AgBi2F8 in C2/m
functional: DFT-r2SCAN
volume: 13.4 Å³/atom

Sr2Ni2Rh in Immm
functional: DFT-r2SCAN
volume: 20.7 Å³/atom

CaV₄O₈ (calcium vanadium oxide) in No. 12
functional: r2SCAN+U
volume: 12.7 Å³/atom

YCrO₄ (yttrium chromium oxide) in No. 14
functional: r2SCAN+U
volume: 12.2 Å³/atom
lab value: YCrO4 (I41/amd): volume 13.17 Å³/atom (diffraction)